We ran DFT-r2SCAN on SrSiO3 (P212121) and found that its cell volume per atom is 14.2 Å3/atom. As measured, SrSiO3 (C2/c) has a volume of 14.87 Å³/atom (293 K, diffraction). We ran r2SCAN+rVV10 on the (001) surface of CsSnTeSe2 (P-1) and found that its E_vac − E_VBM is 4.43 eV. When Rb2LiVO4 (Cmc21) is calculated with DFT-r2SCAN, the density is 3.61 g cm⁻³, the formation energy with respect to competing phases is -21 meV/atom and the cohesion energy is 4.83 eV atom⁻¹. We ran the study of a defect (r2SCAN, against HSE06's band edges) on interstitial C in BeGeN2 (Pna21) and found that its defect formation energy (DFE) with EF at the center of the band gap, under defect-favoring growth conditions is 5.85 eV and its ΔEf of the interstitial (EF at mid-gap, μ of the pure element) is 5.85 eV. We ran r2SCAN0 on Ca8Pt7CF48 (R-3) and found that its net magnetic moment μ is 0.00 μB per atom. We ran r2SCAN+rVV10 on Hg5Cd2 (C2/m) and found that its formation energy per atom is 0.00 eV atom⁻¹. When an As interstitial (As_{i}) in InIr2O6 (P21/m) is calculated with DFT-r2SCAN (remark: may include the filling of a band), the E_bind (single As interstitial) is -0.80 eV. When Pr2Ni2Hg (Cmmm) is calculated with DFT-r2SCAN (remark: 4f moments left out), the net magnetic moment μ is 0.00 μB per atom. When V2Se3S (Pm) is calculated with r2SCAN+rVV10, the net magnetic moment μ is 0.36 μB per atom. We ran DFT-r2SCAN on Bi3RuTa12O36 (P1) and found that its K0 is 101 GPa. We ran DFT-r2SCAN on La3Ge2Si2 (C2/m) and found that its elongation of the equilibrium morphology is 1.04, its degree of flatness of the equilibrium particle shape is 1.088, its Wulff area ratio A_{hkl}/A_total for the dominant form is 30 %, its weighted surface energy of the Wulff shape is 0.86 J/m^2, its 5 nm particle formation energy is -0.683 eV atom⁻¹ and its Wulff crystal sphericity is 0.92. We ran DFT-r2SCAN on the (21-31) surface of Y6RuO12 (R-3) and found that its γ_surf is 0.91 J/m^2.